Calculated properties

At the PBE0 level, B1 strontium monoselenide shows a volume of 30.8 Å³ per atom. Experimentally, it has a volume of 30.23 Å³/atom (diffraction).

At the PBE0 level, Re4Si7 (space group No. 8) shows a volume of 13.6 Å³ per atom.

According to vdW-DF3-opt2, alpha-calcium dihydride has a volume of 11.5 Å³ per atom. Measurements on it find a volume of 12.23 Å³/atom (293 K, diffraction).

At the PBE level, Sr2CdGe2OS6 (space group P-421m) shows a volume of 24.9 Å³ per atom.

At the RPBE level, α-aluminum(III) oxide shows a volume of 8.9 Å³ per atom. Measurements on it find a volume of 8.47 Å³/atom (diffraction).

According to B3LYP, corundum-type V2O3 (space group R-3c) has a volume of 10.3 Å³ per atom. In experiments on V2O3 (R-3c), the volume is 9.88 Å³/atom (diffraction).

According to PBE, Dy4GaSbS9 (space group Aea2) has a volume of 22.2 Å³ per atom. Experimentally, Dy4GaSbS9 (Aea2) has a volume of 21.73 Å³/atom (293 K, diffraction).

According to HSEsol, half-Heusler zirconium nickel stannide has a volume of 18.4 Å³ per atom. Experimentally, it has a volume of 19.04 Å³/atom (diffraction).

At the HSEsol level, NiCr2O4 (space group Fd-3m) shows a volume of 9.9 Å³ per atom. In the lab, NiCr2O4 (Fd-3m) shows a volume of 10.24 Å³/atom (302 K, diffraction).

At the optB88-vdW level, Au2HfAl (space group No. 225) shows a volume of 18.1 Å³ per atom.

According to revPBE+D3, CaF2-type cobalt disilicide has a volume of 12.2 Å³ per atom. Experimentally, CoSi2 (Fm-3m) has a volume of 12.87 Å³/atom (diffraction).

At the PET-OMATPES (a learned potential that was trained on r2SCAN), at its own relaxed structure and not DFT's level, LaAu (space group Pnma) shows a volume of 27.6 Å³ per atom.

According to BLYP, CaBi2 (space group No. 63) has a volume of 33.9 Å³ per atom. Measurements on it find a volume of 30.82 Å³/atom (diffraction).

At the PET-MAD (a learned potential that was trained on r2SCAN), at its own relaxed structure and not DFT's level, B2 thallium monobromide shows a volume of 32.2 Å³ per atom. Measurements on TlBr (Pm-3m) find a volume of 31.52 Å³/atom (diffraction).

At the revPBE+D3 level, cotunnite-type barium dibromide shows a volume of 33.8 Å³ per atom. In the lab, it shows a volume of 33.90 Å³/atom (diffraction).

At the r²SCAN level, anhydrous beryllium sulfate (BeSO4) (space group No. 82) shows a volume of 11.7 Å³ per atom. When BeSO4 (I-4) is measured, the volume is 11.59 Å³/atom (diffraction).

At the HSE06+D3 level, dysprosium orthovanadate (DyVO4) (space group No. 141) shows a volume of 12.9 Å³ per atom. As measured, DyVO4 (I41/amd) has a volume of 13.34 Å³/atom (diffraction).

At the r2SCAN+D4 level, manganese tetraboride (MnB4) (space group No. 14) shows a volume of 7.1 Å³ per atom. Measurements on MnB4 (C2/m) find a volume of 7.33 Å³/atom (diffraction).

According to LAK, BGO (bismuth orthogermanate) has a volume of 16.0 Å³ per atom. In experiments on it, the volume is 15.22 Å³/atom (diffraction).

At the BLYP level, α-bismuth sesquioxide shows a volume of 18.7 Å³ per atom. In experiments on it, the volume is 16.47 Å³/atom (diffraction).

According to PBE, LuCo3B2 (space group No. 191) has a volume of 10.6 Å³ per atom. Measurements on LuCo3B2 (P6/mmm) find a volume of 10.77 Å³/atom (diffraction).

At the PBEsol level, Cs2PdSe8 (space group No. 142) shows a volume of 32.3 Å³ per atom.

At the PBE level, Zn2GeO4 (space group R-3) shows a volume of 13.9 Å³ per atom. In experiments on Zn2GeO4 (R-3), the volume is 13.41 Å³/atom (diffraction).

At the HSE06 level, wakefieldite (yttrium vanadate) shows a volume of 13.2 Å³ per atom. Measurements on it find a volume of 13.28 Å³/atom (diffraction).